DFT results

With HSE06, we obtain for LiGaSSe [#24] a volume of 21.6 Å³ per atom.

Calculations on Mg2Y2Cu2AsP3 [#8] with PBEsol yield a volume of 18.8 Å³ per atom.

With PET-OMat-S (machine-learned potential), we obtain for Hg2SeTe [#160] a volume of 33.9 Å³ per atom.

Calculations on SrIn2Se4 (strontium indium selenide) [#97] with PET-OMat-S (machine-learned potential) yield a volume of 30.3 Å³ per atom.

Calculations on Zn4GeSe5 [#79] with r2SCAN yield a volume of 20.6 Å³ per atom.

Experimentally, GaN (P63mc) has a volume of 11.52 Å³/atom (diffraction). Calculations on wurtzite GaN [P63mc] with AM05 yield a volume of 11.3 Å³ per atom.

Calculations on LiRuF6 (lithium ruthenium fluoride) [#148] with r2SCAN yield a volume of 12.3 Å³ per atom.

In the lab, Ta2Se (P4/nmm) shows a volume of 18.67 Å³/atom (diffraction). With PET-OMAD-S (machine-learned potential), we obtain for Ta2Se (tantalum selenide) [#129] a volume of 19.2 Å³ per atom.